| Compound | Symmetry | Theory | Average volume per atom [Å³/atom] | measured |
|---|---|---|---|---|
| rhombohedral BiSbS$_3$ | R3m, no. 160 | PET-OMat-S+D3(BJ) (machine-learned potential) | 24.7 | - |
| cubic NiDySb | F-43m, no. 216 | LDA+U | 19.9 | volume = 20.92 Å³/atom (diffraction) |
| zinc-blende InP | F-43m, no. 216 | PET-MAD-S 1.6 (machine-learned potential) | 25.7 | volume = 25.41 Å³/atom (diffraction) |
| hexagonal CuTa | P-6m2, no. 187 | PET-MAD-S 1.6 (machine-learned potential) | 15.2 | - |
| tetragonal ScYN$_2$ | P4/nmm, no. 129 | r²SCAN | 13.2 | - |
| tetragonal PtPdRb$_4$Cl$_8$ | I4/mmm, no. 139 | PBEsol | 31.6 | - |
| hexagonal Ga$_3$AlSr$_4$Ge$_4$ | P-6m2, no. 187 | r²SCAN | 25.0 | - |
| NiCo2S4 | Fd-3m | LDA | 13.6 | - |
| cubic ordered PbTe$_{0.75}$Se$_{0.25}$ | Pm-3m, no. 221 | MACE-MPA-0 (machine-learned potential) | 34.3 | - |
| InGaSb2 | P3m1 | PBE+D4 | 32.1 | - |
| beta-TaNO | P21/c | r²SCAN | 10.7 | volume = 10.76 Å³/atom (diffraction) |
| orthorhombic MoTaS$_4$ | Pmmn, no. 59 | PBE+D3(BJ) | 18.0 | - |
| rhombohedral InSbSTe$_2$ | R3m, no. 160 | r²SCAN+D3(BJ) | 28.6 | - |
| trigonal Al$_3$ScO$_6$ | P-3m1, no. 164 | SevenNet-l3i5 (machine-learned potential) | 10.0 | - |
| rhombohedral ZnSnSe$_2$ | R3m, no. 160 | PBE+D3(BJ) | 26.8 | - |
| orthorhombic ordered W$_{0.5}$Mo$_{0.5}$O$_3$ | Cmm2, no. 35 | PBEsol | 14.0 | - |
| rock-salt RbF | Fm-3m | r²SCAN | 22.4 | volume = 22.43 Å³/atom (diffraction) |
| L10 AuPd | - | r²SCAN | 16.2 | - |
| tetragonal Pt$_3$FeNi$_4$ | I4/mmm, no. 139 | EAM (force field) | 12.0 | - |
| hexagonal Ge | P6$_3$/mmc, no. 194 | PBEsol | 18.5 | Ge (Fd-3m): volume = 22.63 Å³/atom (298 K, diffraction) |
| demicheleite-(I) (BiSI) | Pnma | AM05 | 33.1 | volume = 29.62 Å³/atom (diffraction) |
| VCrP2Se8 | C2 | rVV10 | 24.2 | - |
| As2S3 | P21/c | PBE+D3(BJ) | 21.8 | volume = 23.38 Å³/atom (diffraction) |
| Bi2TeSe | R-3m | PBEsol | 29.4 | - |